## CsTmCdTe$_3$ (space group Cmcm, No. 63), (1 3 0)-oriented surface
r2SCAN+rVV10 results
surface energy σ: 0.39 J/m2

## CsCuO (space group I4/mmm, No. 139)
HSE06 results
computed minimum direct energy gap: 2.41 eV
computed band gap including spin-orbit coupling: 2.40 eV

## Hf$_5$Ga$_3$ (space group P6$_3$/mcm, No. 193)
r2SCAN results
ΔH$_f$: -0.51 eV atom⁻¹
observed: formation enthalpy = -363.2 kJ/mol, or -0.4705 eV/atom (298 K, direct synthesis calorimetry)

## CaCd$_8$Zn$_7$Te$_{12}$Se$_4$ (space group P1, No. 1)
HSEsol results
net magnetization: 0.00 Bohr magnetons per atom